According to HSE06@PBE, Cd2MgS3(100) surface in Pmn21 (6.1 Å film) has an electron affinity of 3.56 eV. At the LDA level, a film, in (010) orientation, of Al5Mg (about 7 Å thick ({110} on the underlying cubic axes), with In for the outermost Al) shows a work function of 4.02 eV. At the r²SCAN level, gamma-AlTi(110) surface in P4/mmm (8.0 Å film) (remark: doubtful: it includes the strain energy of another functional's geometry) shows a surface energy of 1.80 J/m2. According to PW91, BiTaTe4(100) surface in Pmn21 (3.9 Å film) has an ionization potential of 5.25 eV. According to r²SCAN, AuCuO in Cmme has a theoretical widest gap near the Fermi level of 0.355 eV and a theoretical gap between filled and empty levels of 0.355 eV. At the PBEsol level, SiTi(010) surface in Cmmm (8.3 Å film) shows a work function of 3.64 eV. According to PBEsol, orthorhombic PtSi in Pnma has a volume of 15.0 Å³/atom. Measurements on it find a volume of 14.79 Å³/atom (diffraction). According to PBEsol, RuS2(100) surface in Pnnm (4.5 Å film) has a work function of 4.94 eV. According to MACE-MPA-0 (machine-learned potential), Ge7Si5 in P3m1 has an elastic constant C44 of 40.86 GPa, a Poisson's ratio (Hill average) of 0.250 and a Vickers hardness (empirical estimate) of 7.143 GPa. According to PBE, Al5As2GaPSb3 in Pm has a formation energy of -0.29 eV/atom. According to PBE, a film, in (0001) orientation, of CNZr3 (about 10 Å thick, with B for the outermost C) has a work function of 4.94 eV. According to LDA, Ni_Zn in Be4PdZn in F-43m (1 in 4) has a substitution energy of -0.55 eV. At the PBEsol level, Mg2Hg2STe3 in Pmm2 shows a lattice constant a of 4.490 Å, a lattice constant b of 9.034 Å, a lattice constant c of 6.147 Å, a density of 5.758 g/cm³, a mean distance to the nearest neighbour of 2.642 Å and a mean distance from Hg to its 4 nearest neighbours of 2.761 Å. At the PBEsol level, MnFe2Co2 in Immm (remark: doubtful) shows a volume of 10.4 Å³/atom. At the LDA level, a freestanding sheet of 2H-S2W in P63/mmc (5 layers) shows an electron affinity of 4.36 eV. Experimentally, S2W (R3m) has an electron affinity of 3.62 eV (film, 1 layer, inverse photoemission with UPS). At the PBEsol level, V_Au⁰ in delta-AuSn in P63/mmc (32-atom cell, Au-rich) shows a formation energy of 0.63 eV.